First-principles data

GGA-PBE gives SmPtGe (Pnma) a mass density of 11.29 g/cc, a ΔE vs. competing phases of 13 meV atom⁻¹ and a Fermi-level density of states of 0.52 per eV per atom.
r²SCAN predicts that MgSnAsP (I212121) has a volume per atom of 26.3 Å³ per atom.
r²SCAN0 predicts that Rb2TlScF6 (Fm-3m) has a calculated band gap of 7.08 eV.
r²SCAN predicts that Ti3AuN (Pm-3m) has a mass density of 8.44 g/cc, a ΔE vs. competing phases of -72 meV atom⁻¹, an energy of cohesion of 5.59 eV/atom and a Fermi-level density of states of 0.84 per eV per atom.
r²SCAN+rVV10 gives RbZn2SbAs (P4/mmm) a mass density of 5.31 g/cc, a ΔE vs. competing phases of 6 meV atom⁻¹, an energy of cohesion of 2.41 eV/atom and a Fermi-level density of states of 0.17 per eV per atom.
r²SCAN+D4 predicts that PSI2Cl (Pnma) has a net spin moment of 0.00 Bohr magnetons per atom.
HSE gives hexagonal barium titanium trisulfide (P63/mmc) a calculated minimum direct energy gap of 0.06 eV. As measured, it has a band gap of 0.27 eV (lowest infrared absorption edge).
r²SCAN predicts that Li2MnScO4 (P-1) has a volume per atom of 9.4 Å³ per atom.
r²SCAN predicts that ZrSnF6 (Fm-3m) has a ΔHf of -3.35 eV/atom.
r²SCAN gives CsMnBi (P4/nmm) a volume per atom of 36.5 Å³ per atom.
r²SCAN predicts that Y6Co2Ga (Immm) has a mass density of 5.35 g/cc, a ΔE vs. competing phases of 19 meV atom⁻¹, an energy of cohesion of 4.33 eV/atom and a Fermi-level density of states of 0.65 per eV per atom.
r²SCAN+rVV10 gives KNi5Sb2 (R-3m) a mass density of 6.67 g/cc, a ΔE vs. competing phases of 49 meV atom⁻¹, an energy of cohesion of 4.04 eV/atom and a Fermi-level density of states of 0.59 per eV per atom.